First-principles data

monoclinic Ni₃CoB₄ (Pm) by PET-OMat-S (machine-learned potential) → arithmetic mean of the Voigt and Reuss shear moduli 111.7 GPa, E_VRH 294.0 GPa, Poisson's ratio (Voigt–Reuss–Hill average) 0.317, aggregate compressional wave velocity VP 7.574 km/s, transverse wave speed cT in a polycrystalline solid 3.924 km/s, Debye temperature from elastic constants 654.8 K
monoclinic ordered Hf₀.₅Zr₀.₅O₂ (Pc), biaxial ε∥ = -1.6%, (001) plane by PBE → harmonic average of the effective mass of holes over crystal directions 2.069 mₑ, elastic strain energy 8.237 meV per atom, mean in-plane stress σ∥ (positive = tensile) -6.806 GPa
tetragonal PtNiAl₂ (P4/mmm), +3.38% shear deformation between [010] and [001] by PBE → N(E) within ~0.2 eV of EF 0.383 states/eV per atom, Fermi-surface average of vF 7.538 10⁵ m/s
h-BN (P63/mmc), -4.5% biaxial strain in the (0001) plane, other dimensions held by GFN1-xTB (tight binding) → electron band mass 0.67 mₑ
hexagonal Hf₅CuSn₃ (P6₃/mcm), +1.2% uniaxial strain parallel to [0001] by PBEsol → N(E) within ~0.4 eV of EF 0.716 states/eV per atom, elastic strain energy 1.808 meV per atom, axial stress under uniaxial loading (tensile positive) 2.503 GPa
rhombohedral ordered In₀.₅Ga₀.₅Te (R3m) by LDA (remark: without LO-TO splitting) → highest-frequency Γ mode without LO–TO splitting 253 cm-1
orthorhombic ordered Si₀.₅Ge₀.₅ (Ama2), +2% uniaxial strain parallel to [010] by PBEsol → elastic strain energy 2.899 meV per atom, axial stress under uniaxial loading (tensile positive) 2.193 GPa
alpha-cristobalite germania (P4₁2₁2), biaxial ε∥ = +2%, (001) plane by HSEsol → calculated minimum vertical band gap 4.843 eV; vs experiment: unstrained GeO2 (rutile, P42/mnm): band gap 4.68 eV (10 K, optical absorption)
rhombohedral ordered Cd₀.₅Hg₀.₅S (R3m), same cell size and shape as MgHgS₂ by r2SCAN → harmonic average of the effective mass of holes over crystal directions 0.202 mₑ
Fe3NiB2 (Fmm2), +2% biaxial strain in the (001) plane by LDA → cell volume per atom 8 Å³ per atom
Cs2NaYCl6 (Fm-3m) by PBEsol (remark: without LO-TO splitting) → highest-frequency Γ mode without LO–TO splitting 285 cm-1; vs experiment: highest zone-centre phonon 285 cm⁻¹ (Raman spectroscopy)
orthorhombic Ni₃B₂MnO₈ (Pmc2₁) by PBE+U → lattice parameter along the a axis 3.074 Å, lattice parameter b 9.432 Å, lattice parameter c 9.255 Å